SrPbTi<sub>2</sub>O<sub>6</sub> (space group Pmm2) was studied in mBJ (remark: doubtful), where its orientationally averaged effective hole mass (harmonic average) equals 1.201 mₑ.
Within r²SCAN, Zr<sub>4</sub>C<sub>2</sub>SbS (space group P-6m2) is found to have a N(E) within ~0.2 eV of E<sub>F</sub> of 0.366 states/eV per atom.
Within PET-MAD-S 1.6 (machine-learned potential), InGaPAs (space group R3m) is found to have a mean atomic volume of 24.3 A^3/atom.
AgInSeS (space group I2<sub>1</sub>2<sub>1</sub>2<sub>1</sub>) was studied in r2SCAN+D4 (remark: doubtful: it includes the strain energy of another functional's geometry), where its formation enthalpy equals -0.56 eV/atom.
Within HSE06, zinc indium selenide (space group P-42m) is found to have a formation enthalpy of -0.73 eV/atom.
MgAgZn2 (space group I4/mmm) was studied in HSE06 (remark: without LO-TO splitting), where its highest optical phonon frequency at Γ equals 241 cm-1.
Co<sub>2</sub>TaSi<sub>3</sub> (space group P-4m2) was studied in PBEsol (remark: without LO-TO splitting), where its highest optical phonon frequency at Γ equals 375 cm-1.
NaAsSe<sub>2</sub> (space group R3m) was studied in HSE06, where its mean atomic volume equals 23.1 A^3/atom. Experimentally, NaAsSe2 (Pc) has a volume of 25.47 Å³/atom (100 K, diffraction).
TiVW (space group P4/nmm) was studied in HSE06, where its mean atomic volume equals 15.3 A^3/atom.
Within r²SCAN, Ca3Cu2Zn2P4 (space group P-3m1) (-1.5% uniaxial strain along [0001]) is found to have a min. optical phonon freq. at Γ (imag. as negative) of 63.28 cm-1.
ruthenium aluminide (space group P4/mmm) was studied in PET-OMAD-S (machine-learned potential), where its elastic Debye temperature θ<sub>D</sub> equals 492.0 K.
Within r2SCAN+D3(BJ), AgCuIn4 (space group P4/mmm) is found to have a formation enthalpy of -0.05 eV/atom.
ZrTi<sub>3</sub>S<sub>8</sub> (space group R-3m) was studied in PET-OMAD-S (machine-learned potential), where its elastic Debye temperature θ<sub>D</sub> equals 356.9 K.
Within HSE06, Sn2Ge3Si3 (space group R3m) (remark: doubtful) is found to have a calculated minimum direct energy gap of 0.204 eV.
CoIrNi<sub>2</sub>Cu<sub>8</sub> (space group I4/mmm) was studied in LDA, where its magnetic moment equals 0.18 Bohr magnetons per atom.
Pt3AuZn2 (space group P4/mmm) was studied in HSE06, where its mean atomic volume equals 15.0 A^3/atom.